First-principles data

BeZn7S5Se3 [P3m1] by PBEsol -> lowest q = 0 optical phonon frequency ν_opt (minus sign if imaginary) 30.83 cm-1, mean high-frequency relative permittivity 6.413, orientation-averaged phonon thermal conductivity at 300 K 14.07 W/m·K, lattice thermal conductivity κ_⊥ (normal to c) at 300 K 15.73 W/m·K, lattice contribution to the c-axis thermal conductivity at 300 K 10.77 W/m·K, Tr(κ_L)/3 at 300 K with zero isotopic mass variance 14.76 W/m·K
Mn4Pd3Cu intermetallic [P4/mmm, no. 123] by HISS (remark: not the ground state) -> theoretical band gap E_g 0.00 eV
rhombohedral BTO [R3m, no. 160], under biaxial strain of +1.6% in the (0001) plane by r²SCAN+rVV10 -> average volume per atom 13.2 Å^3/atom [observed: unstrained BaTiO3 (R3m): volume 12.84 Å³/atom (diffraction)]
cesium potassium lead fluoride CsKPbF6 [P312, no. 149] by PBEsol -> modulus of rigidity (Hill average) 6.27 GPa, E_VRH 16.58 GPa, single-crystal elastic constant C11 31.33 GPa, single-crystal elastic constant C12 19.20 GPa, single-crystal elastic constant C13 10.69 GPa
Al2AsIn3P4 [R3m, no. 160] by vdW-DF3-opt1 (remark: doubtful: it includes the strain energy of another functional's geometry) -> formation energy per atom -0.34 eV/atom
VWPt2 intermetallic [Cmmm, no. 65] by r2SCAN -> theoretical band gap E_g 0.00 eV
Cu3S2TaTe2 [Cmm2, no. 35], uniaxially strained by -3% along [010] by PBEsol -> low-frequency dielectric constant 8.9
ZrCu4Sn intermetallic [F-43m, no. 216] by PBEsol (remark: without LO-TO splitting) -> highest phonon wavenumber at q = 0 (without LO–TO splitting) 296 cm-1
mercury magnesium zinc sulfide Hg2MgZn3S6 [Cm, no. 8], applied [001]–[010] shear of +6.75% by HSE06 (remark: without LO-TO splitting) -> highest phonon wavenumber at q = 0 (without LO–TO splitting) 358 cm-1
barium strontium iron carbide BaSrFe2C6 [Fm-3m, no. 225] by HSE06 -> theoretical band gap E_g 0.00 eV
magnesium gold phosphide MgAuP [P4/nmm, no. 129] by PBEsol -> average volume per atom 17.6 Å^3/atom
NiPt5Co2 intermetallic [I4/mmm, no. 139] by PET-OMat-S (machine-learned potential) -> formation energy per atom -0.07 eV/atom
V4NiGaC2 [P-6m2] by HSE06 -> single-crystal elastic constant C33 388.6 GPa, single-crystal elastic constant C44 102.2 GPa, polycrystalline Poisson's ratio ν (Hill average) 0.283, polycrystalline longitudinal elastic wave velocity v_l 7.430 km/s, transverse wave speed c_T in a polycrystalline solid 4.090 km/s, elastic Debye temperature θ_D 609.1 K
CoNi2 intermetallic [Fmmm, no. 69] by LDA -> total magnetic moment per atom 0.93 Bohr magnetons per atom
Ga2Te5 [I4/m] by r2SCAN (remark: without LO-TO splitting) -> highest phonon wavenumber at q = 0 (without LO–TO splitting) 236 cm-1
cadmium(II) oxide [F-43m, no. 216] by PBEsol -> max. Γ phonon freq. (computed cell) 456.6 cm-1